Compound; Symmetry; System; measured; Method; B0 [GPa]
TaTi3P4; R3m, No. 160; -; -; r2SCAN; 157
EuPdZn; Pnma; -; -; r2SCAN; 69
Sc3FeAl3Si2; P-62m; no spin; -; r2SCAN; 113
ULi3O4; I4/mmm, No. 139; -; -; r2SCAN+U; 104
BeO; Cmc21, No. 36; -; BeO (P63mc): bulk modulus 220.1 GPa (298 K, isothermal); r2SCAN; 221
Mg3Na2C6Cl8; C2/m, No. 12; -; -; r2SCAN+rVV10; 47
AuLaS2; P21/c, No. 14; -; -; r2SCAN; 44
EuClF; P4/nmm, No. 129; -; -; r2SCAN; 56
Ga2Zn4PdLa; P4/mmm, No. 123; -; -; r2SCAN; 85
In2W15Ti3; P4/mmm, No. 123; -; -; r2SCAN; 221
Li2CaPb; Fm-3m; -; -; r2SCAN; 33
V2Al4O11; P321, No. 150; -; -; r2SCAN+rVV10; 76
Mg4Cs2SiSb2; I4/mmm, No. 139; -; -; r2SCAN; 24
Sm2ReOs3; P63/mmc; -; -; PBE; 200
α-AlF3; R-3c, No. 167; -; bulk modulus 53.06 GPa (powder, 295 K, diamond-anvil X-ray diffraction); PBE; 37
ZrNi2Si2; I4/mmm; -; -; r2SCAN; 184